DFT results

| Crystal | Symmetry | Case | experiment | Method | Remark | Result |
|---|---|---|---|---|---|---|
| PtRu3 | Imm2 | neutral Ru antisite on the Pt site, 36-atom cell | - | r2SCAN+rVV10+SOC | - | density of states within about 0.4 eV of the Fermi level 1.015 states/eV per atom |
| Ge3N8Si3 | Pm | neutral Si-site vacancy (site 2 of 3), 42-atom cell, from the pure elements | - | PBE+D3 | doubtful: it includes the strain energy of another functional's geometry | formation energy 11.40 eV |
| Hf3Ti3Mo2N4 | C2 | - | - | PET-OMAD-S (machine-learned potential) | - | transverse speed of sound in a polycrystal 2.950 km/s; elastic Debye temperature 414.5 K |
| MnP-type iridium monosilicide (100) surface | Pnma | 8.4 Å film | - | PET-OMAD-S (machine-learned potential) | - | surface energy 2.77 J/m² |
| Al2As2GaP (010) surface | Cm | 4.0 Å film | - | HSE06@PBE | - | ionization energy 6.08 eV |
| Ge3H | - | two-dimensional structure, with F for the outermost H | - | GGA-PBE | - | work function 7.02 eV |
| BiSbSeTe2 | C2/m | two-dimensional structure, 1 layer | - | r2SCAN+D4 | doubtful: it includes the strain energy of another functional's geometry | formation energy -0.22 eV per atom |
| Al3GaO6 | R3 | - | Al3GaO6 (alloy, R-3c): band gap = 7.88 eV (film, XPS energy-loss onset) | r²SCAN | - | theoretical widest gap near the Fermi level 5.310 eV; theoretical gap between filled and empty levels 5.310 eV |